Q: What does r²SCAN give for As$_{2}$Cr$_{3}$O$_{2}$Sr$_{2}$ (space group #119)?
A: The cell parameter a is 4.052 Å, the lattice parameter c is 18.59 Å, the ρ is 5.581 g cm⁻³, the average nearest-neighbour interatomic distance is 2.383 Å, the distance from chromium to the closest atom in its first coordination shell is 2.026 Å and the maximum first-shell Cr–neighbour separation r$_{max}$ is 2.540 Å.

Task: estimate the r²SCAN result for BeSb$_{2}$Si (space group #122).
Answer: cell parameter a 5.814 Å, lattice parameter c 11.63 Å, ρ 4.742 g cm⁻³, average nearest-neighbour interatomic distance 2.484 Å and mean nearest-neighbour (NN) distance of antimony for a coordination number of 4 2.520 Å

Q: What does r²SCAN give for wolframite-type O$_{4}$ScTa (space group #13) (-1% uniaxial strain parallel to [010])?
A: The cell parameter a is 4.830 Å, the b-axis lattice constant is 5.633 Å, the lattice parameter c is 5.116 Å, the ρ is 6.920 g cm⁻³, the average nearest-neighbour interatomic distance is 1.952 Å and the distance from scandium to the closest atom in its first coordination shell is 2.077 Å.

Task: estimate the r²SCAN result for Ba2ZrNbO6 (space group Fm-3m) (at 2 GPa).
Answer: cell parameter a 8.272 Å, ρ 6.510 g cm⁻³, average nearest-neighbour interatomic distance 2.216 Å, distance from zirconium to the closest atom in its first coordination shell 2.108 Å, maximum first-shell Zr–neighbour separation r$_{max}$ 2.108 Å and volumetric strain -1.115 %

Task: estimate the r2SCAN+D3(BJ) result for beta-O$_{5}$V$_{2}$ (+2.4% uniaxial strain parallel to [100]).
Answer: cell parameter a 6.418 Å, b-axis lattice constant 3.518 Å, lattice parameter c 7.059 Å, ρ 3.791 g cm⁻³, average nearest-neighbour interatomic distance 1.688 Å and maximum first-shell O–neighbour separation r$_{max}$ 1.868 Å
Measurements on O5V2 (P21/m) find a = 7.102, b = 3.567, c = 6.274 Å (powder X-ray diffraction, on the paper's own axes). Measurements on unstrained O5V2 (Pmmn) find a density of 3.357 g/cm³.

Task: estimate the r²SCAN result for ordered AlP$_{0.5}$Sb$_{0.5}$ (space group #160) (under 1 GPa).
Answer: cell parameter a 4.097 Å, lattice parameter c 40.34 Å, ρ 3.513 g cm⁻³, average nearest-neighbour interatomic distance 2.457 Å, distance from phosphorus to the closest atom in its first coordination shell 2.361 Å and maximum first-shell P–neighbour separation r$_{max}$ 2.462 Å

Task: estimate the r²SCAN result for NiOZr$_{3}$ (space group #63) (+2% isotropic strain within the (001) plane).
Answer: cell parameter a 3.402 Å, b-axis lattice constant 11.16 Å, lattice parameter c 8.666 Å, ρ 7.030 g cm⁻³, average nearest-neighbour interatomic distance 2.381 Å and distance from nickel to the closest atom in its first coordination shell 2.670 Å

Task: estimate the r²SCAN result for AsTaY (space group #139).
Answer: cell parameter a 3.992 Å, lattice parameter c 15.36 Å, ρ 9.358 g cm⁻³, average nearest-neighbour interatomic distance 2.832 Å, distance from yttrium to the closest atom in its first coordination shell 2.916 Å and maximum first-shell Y–neighbour separation r$_{max}$ 3.047 Å

Task: estimate the r²SCAN result for SnGe (space group Pmma) (at 2 GPa).
Answer: cell parameter a 4.259 Å, b-axis lattice constant 4.290 Å, lattice parameter c 6.102 Å, ρ 5.699 g cm⁻³, average nearest-neighbour interatomic distance 2.568 Å and distance from tin to the closest atom in its first coordination shell 2.624 Å

Q: What does r²SCAN give for AgLaPd$_{2}$Pt$_{2}$ (space group #44)?
A: The cell parameter a is 5.373 Å, the b-axis lattice constant is 5.389 Å, the lattice parameter c is 7.653 Å, the ρ is 12.73 g cm⁻³, the average nearest-neighbour interatomic distance is 2.834 Å and the mean nearest-neighbour (NN) distance of platinum for a coordination number of 6 is 2.694 Å.

Task: estimate the r²SCAN result for SC16 GaAs (space group Pa-3).
Answer: cell parameter a 6.961 Å, ρ 5.696 g cm⁻³, average nearest-neighbour interatomic distance 2.413 Å, distance from arsenic to the closest atom in its first coordination shell 2.413 Å and maximum first-shell As–neighbour separation r$_{max}$ 2.512 Å
Experimentally, GaAs (cubic, F-43m) has a density of 5.32 g/cm³ (298 K).

Q: What does r²SCAN give for AcRb$_{2}$Se$_{4}$Y (space group #10)?
A: The cell parameter a is 7.663 Å, the b-axis lattice constant is 4.417 Å, the lattice parameter c is 8.369 Å, the ρ is 4.939 g cm⁻³, the average nearest-neighbour interatomic distance is 3.090 Å and the angle between the a and c axes of the conventional cell is 107.7 degrees.

Q: What does r²SCAN give for HfO$_{6}$Sc$_{2}$Sr (space group #164)?
A: The cell parameter a is 3.596 Å, the lattice parameter c is 12.12 Å, the ρ is 5.530 g cm⁻³ and the average nearest-neighbour interatomic distance is 2.077 Å.

Q: What does r²SCAN give for C$_{4}$Mo$_{2}$TaW (space group #156)?
A: The cell parameter a is 2.941 Å, the lattice parameter c is 11.35 Å, the ρ is 11.81 g cm⁻³ and the average nearest-neighbour interatomic distance is 2.196 Å.

Task: estimate the r²SCAN result for MgZnSe2 (space group R3m).
Answer: cell parameter a 4.099 Å, lattice parameter c 20.15 Å, ρ 4.207 g cm⁻³ and average nearest-neighbour interatomic distance 2.483 Å

Task: estimate the r²SCAN result for Ti$_{3}$WZn$_{2}$ (space group #123).
Answer: cell parameter a 3.185 Å, lattice parameter c 9.242 Å, ρ 8.114 g cm⁻³, average nearest-neighbour interatomic distance 2.718 Å and mean nearest-neighbour (NN) distance of titanium for a coordination number of 8 2.729 Å